DFT results

At the rVV10 level, In2Al4N3Sb3 (space group #156) shows a calculated energy band gap of 0.0 eV.
At the HSE06 level, NaBiSn2O6 (space group #123) shows a calculated lowest direct band-gap energy E_dir of 4.390 eV.
According to MACE-MPA-0 (machine-learned potential), Ta2VC3 (space group #71) (+2.4% biaxial strain in the (001) plane) has an energy relative to the unstrained structure of 22.37 meV/atom and a direction-averaged in-plane stress σip (positive for tension) of 13.69 GPa.
At the PET-OMat-S (machine-learned potential) level, CaMnBi2 (space group #129) (-3% biaxial strain in the (110) plane) shows an energy relative to the unstrained structure of 11.70 meV/atom and a direction-averaged in-plane stress σip (positive for tension) of -2.404 GPa.
At the PET-OMat-S (machine-learned potential) level, TiSiC2 (space group #156) (+2% biaxial strain in the (0001) plane, other dimensions held) shows a minimum optical phonon frequency ω_min at the Γ point (imaginary modes negative) of 195.0 1/cm.
According to GGA-PBE, ordered Ta1.5Nb0.5O5 (space group #6) has an a of 6.861 Å, a b of 3.886 Å, a lattice parameter c of 7.736 Å, a density of 6.681 g/cm^3, a mean distance to the closest neighbouring atom of 1.943 Å and a lattice parameter β (conventional cell) of 106.5 degrees.
At the r2SCAN+SOC level, WC-type zirconium monotelluride (+1.5% biaxial strain in the (0001) plane, other dimensions held) shows an average band velocity magnitude at EF of 2.926 10⁵ m/s.
At the rVV10 level, TiSnSe4 (space group #10) (remark: doubtful: it includes the strain energy of another functional's geometry) shows a formation enthalpy of -0.6 eV per atom.
According to GGA-PBEsol, CsCl-type GaRu has an elastic stiffness coefficient c44 of 124.1 GPa, a VRH Poisson's ratio of 0.306, a speed of sound (longitudinal, polycrystalline) of 5.900 km/s, a vt (polycrystal) of 3.119 km/s and a ΘD (elastic) of 436.9 K.
At the GGA-PBE level, zincblende boron phosphide (space group #216) (+0.75% biaxial strain in the (001) plane) shows a volume per atom of 12 Å³/atom. Measurements on unstrained BP (F-43m) find a volume of 11.68 Å³/atom (diffraction).
At the r²SCAN level, 2H-silver (-3.6% biaxial strain in the (0001) plane) (remark: doubtful) shows an energy relative to the unstrained structure of 30.55 meV/atom.
According to LDA, In6As5N (space group #157) (+2.4% biaxial strain in the (0001) plane, other dimensions held) has an energy relative to the unstrained structure of 13.73 meV/atom and a direction-averaged in-plane stress σip (positive for tension) of 3.451 GPa.